Computed values

intermetallic BaPtSn3 [I4mm] / HSE06 / near-Fermi-level density of states (DOS, window half-width ≈ 0.4 eV): 0.291 states/eV per atom
Ba3SiS4O [R3m], on the lattice of Ba3GeS4O / HSE06 / lowest optical phonon frequency at Γ (imaginary shown as negative): 40.43 1/cm
ordered ScIn0.5Ga0.5O3 [P-3m1], at 6 GPa / PBEsol / volume per atom: 12 Å3/atom
rhombohedral LaAlO3 [R-3c], +1.6% biaxial strain in the (10-10) plane / B3LYP / calculated minimum direct band gap: 5.729 eV; vs measured: unstrained LaAlO3 (perovskite, R-3c): band gap = 5.6 eV
AgTaCl6 (silver tantalum chloride) [R-3], +1.5% biaxial strain in the (0001) plane / PBEsol / elastic strain energy: 0.863 meV/atom / ⟨σ_∥⟩ (tension positive): 0.360 GPa
RhNi2Al3 [P-3m1] / SevenNet-l3i5 (machine-learned potential) / volume per atom: 13 Å3/atom
MnCo4InGa2 [Pmmm] / SevenNet-l3i5 (machine-learned potential) (remark: doubtful: it relaxed to a cell whose proportions differ from the given one's by over 8%) / polycrystalline shear modulus in the Voigt-Reuss-Hill approximation: 49.47 GPa / VRH-averaged elastic modulus E: 135.5 GPa / ν (Hill average): 0.369 / v_L (polycrystal): 5.228 km/s / transverse sound velocity v_t of the polycrystalline aggregate: 2.381 km/s / elastic-constant Debye temperature T_D: 340.2 K
InGa6P7 (indium gallium phosphide) [R3m], -2% biaxial strain in the (0001) plane / MACE-MPA-0 (machine-learned potential) / lowest optical phonon frequency at Γ (imaginary shown as negative): 37.64 1/cm
intermetallic Ti2Al [I4/mmm] / revTPSS / volume per atom: 16 Å3/atom
intermetallic RuRh2Pt [I-4m2] / PBEsol+DMFT / highest long-lived on-site d-electron moment in the paramagnetic (PM) phase: 0.201 μB / highest instantaneous on-site magnetic moment of the d electrons: 1.628 μB / quasiparticle mass enhancement factor m*/m_b: 1.200
Zn6SeSTe4 [I222], -1.6% biaxial strain in the (010) plane / Stillinger-Weber (force field) (remark: doubtful: it relaxed to a cell whose proportions differ from the given one's by over 8%) / volume per atom: 24 Å3/atom
Cr8Al3B (chromium aluminum boride) [P422], on the lattice of W8Al3B / MACE-MPA-0 (machine-learned potential) / lowest optical phonon frequency at Γ (imaginary shown as negative): 86.87 1/cm
MgBeZn2S4 (magnesium beryllium zinc sulfide) [P3m1] / PET-OMat-S (machine-learned potential) / lowest optical phonon frequency at Γ (imaginary shown as negative): 58.40 1/cm
Y3RhAl3Ge2 (yttrium rhodium aluminum germanide) [P-62m] / PET-OMat-S (machine-learned potential) / bulk modulus: 89 GPa
ordered In0.75Ga0.25S [R3m] / r²SCAN+D3(BJ) / ΔH_f: -0.8 eV/atom
rutile-type ZrO2 [P4_2/mnm], at 8 GPa / rigid-ion Morse (force field) (remark: without LO-TO splitting) / highest Γ-point phonon frequency: 980 1/cm; vs measured: ZrO2 (monoclinic, P21/c) at ambient pressure: highest zone-centre phonon = 757 cm⁻¹ (highest Raman-active mode, Raman spectroscopy)
NaLi2P [Fm-3m] / HSE06 / calculated minimum direct band gap: 3.259 eV
monoclinic Cu2SnS3, +1% uniaxial strain along [001] / r²SCAN / lowest optical phonon frequency at Γ (imaginary shown as negative): 58.32 1/cm
3R-WS2 / rev-vdW-DF2 / volume per atom: 18 Å3/atom; vs measured: volume = 17.74 Å³/atom (diffraction)
ordered AlP0.25As0.75 [P-4m2] / GFN1-xTB (tight binding) / bulk modulus: 69 GPa
Ga3Al4P6Bi [R3m] / r²SCAN / near-Fermi-level density of states (DOS, window half-width ≈ 0.4 eV): 0.087 states/eV per atom
AlAsO4 [Cmmm] / HSE06 (remark: doubtful: it includes the strain energy of another functional's geometry) / relative total energy (I-4 phase taken as zero): 38.92 meV/atom
ordered Hg0.5Zn0.5S [R3m] / MACE-MPA-0 (machine-learned potential) / volume per atom: 24 Å3/atom
intermetallic TiNiCo4 [F-43m] / r²SCAN (remark: doubtful) / near-Fermi-level density of states (DOS, window half-width ≈ 0.2 eV): 1.117 states/eV per atom / spin polarisation near the Fermi level: -63.24 % / maximum local spin moment: 1.804 μB